Calculated properties

According to M11, InAlPAs [No. 156] has a theoretical smallest direct gap of 5.753 eV.
At the HSE06@PBE level, a 2D form of aluminum monoselenide (biaxially strained in plane by +1%) shows a theoretical smallest direct gap of 3.370 eV.
According to LDA, Rb₂AgLuF₆ [No. 225] has a theoretical smallest direct gap of 2.752 eV.
At the OFR2 level, chalcopyrite copper gallium sulfide [No. 122] (under uniaxial strain of +1.5% in the [100] direction, other dimensions fixed) shows a theoretical smallest direct gap of 0.820 eV. In experiments on unstrained CuGaS2 (chalcopyrite, I-42d), the band gap is 2.4 eV.
According to HSE, magnesium boron nitride [No. 123] (+2% (001) biaxial strain, out-of-plane dimension fixed) has a theoretical smallest direct gap of 1.437 eV, a 50th-percentile optical transition energy of 8.895 eV, an energy relative to the unstrained structure of 7.522 meV atom⁻¹ and a direction-averaged in-plane stress σ_ip (positive for tension) of 5.637 GPa.
According to HSE06+D3, β-indium monoselenide (external pressure of 0.5 GPa) has a theoretical smallest direct gap of 1.249 eV. Experiment gives InSe (P63/mmc) a band gap of 1.34 eV (as the energy of the lowest free exciton, at 17 K, by optical absorption, on a single crystal).
At the LDA level, LuSbO₄ [No. 141] shows a theoretical smallest direct gap of 2.275 eV.
According to GGA-PBEsol, BaMgAg₂Nb₂O₈ [No. 147] has a theoretical smallest direct gap of 2.870 eV.